monoclinic TiSbSe₄ (space group C2/m, no. 12), freestanding sheet, 1 layer by HSE06+D3(BJ) => theoretical bandgap energy 0.0 eV
tetragonal ScHfCo₂(1 1 0) surface (space group P4/mmm, no. 123), 8.8 Å film by HSE06 hybrid DFT => theoretical bandgap energy 0.0 eV
rhombohedral Y₂TeS (space group R3m, no. 160) by WC => theoretical bandgap energy 0.0 eV
monoclinic SnGeSTe (space group Pm, no. 6), freestanding sheet, 2 layers by HSE06 hybrid DFT => theoretical bandgap energy 0.5 eV
orthorhombic RbKS (space group Pnma, no. 62) by r2SCAN+D4+SOC => theoretical bandgap energy 2.8 eV
orthorhombic AgAlS₂(1 0 0) surface (space group Pna2₁, no. 33), 16.4 Å film by HSE06 hybrid DFT => theoretical bandgap energy 2.9 eV [lab value: bulk AgAlS2 (I-42d): band gap = 3.13 eV (single crystal, room-temperature gap)]
tetragonal Ti₃MoGa₂(1 1 0) surface (space group P4/mmm, no. 123), 6.8 Å film by HSEsol => theoretical bandgap energy 0.0 eV
L12 TiRh₃(1 1 1) surface, 13.2 Å film by HSEsol => theoretical bandgap energy 0.0 eV [lab value: bulk TiRh3 (Pm-3m): band gap = 0 eV (a metal, no gap)]
monoclinic In₄Se₃S (space group Pm, no. 6), freestanding sheet, 2 layers by r2SCAN+D3(BJ) => theoretical bandgap energy 1.6 eV
hexagonal CaHgSn(10-10) surface (space group P6₃mc, no. 186), 16.6 Å film by DFT-LDA => theoretical bandgap energy 0.0 eV
SrCaS2 (space group I41/amd) by DFT-LDA => theoretical bandgap energy 2.3 eV
monoclinic Ba₂MgSn₂ (space group C2/m, no. 12) by HSE06 hybrid DFT => theoretical bandgap energy 0.0 eV
rhombohedral HgZn₂S₂Se(11-20) surface (space group R3m, no. 160), 9.8 Å film by r2SCAN meta-GGA => theoretical bandgap energy 1.6 eV
cubic AgRa₂ReO₆ (space group Fm-3m, no. 225) by HSE06 hybrid DFT => theoretical bandgap energy 2.2 eV
trigonal SnTe₂(10-11) surface (space group P-3m1, no. 164), 9.3 Å film by HSE06 hybrid DFT => theoretical bandgap energy 0.0 eV
orthorhombic SiSn (space group Pmna, no. 53) by HSEsol+SOC => theoretical bandgap energy 0.0 eV
orthorhombic Pd₄AuSnAs₂ (space group Immm, no. 71) by HSE06 hybrid DFT => theoretical bandgap energy 0.0 eV
epsilon-FeSi (space group P213) by WC (remark: doubtful: the gap is so narrow that the bands may be crossed or inverted) => theoretical bandgap energy 0.1 eV [lab value: band gap = 0.04 eV (approximate value, correlation-induced gap)]
orthorhombic In₂SeS (space group Pmn2₁, no. 31) by HISS+SOC => theoretical bandgap energy 2.4 eV
tetragonal CaAl₂Te₄(1 0 0) surface (space group I422, no. 97), 12.0 Å film by sX-LDA => theoretical bandgap energy 2.0 eV
monoclinic Sn₂PtS₅Se (space group Cm, no. 8), freestanding sheet, 1 layer by HISS => theoretical bandgap energy 2.7 eV
HgPb3Te4 (space group Pm-3m) by DFT (PBEsol) => theoretical bandgap energy 0.0 eV
monoclinic Hf₂Ta₂GaSi (space group C2, no. 5) by r2SCAN+SOC => theoretical bandgap energy 0.0 eV
L21 UNi₂In(1 1 0) surface, 4.5 Å film by DFT (PBEsol) => theoretical bandgap energy 0.0 eV [lab value: bulk UNi2In (MnCu2Al type, Fm-3m): band gap = 0 eV (a metal, no gap)]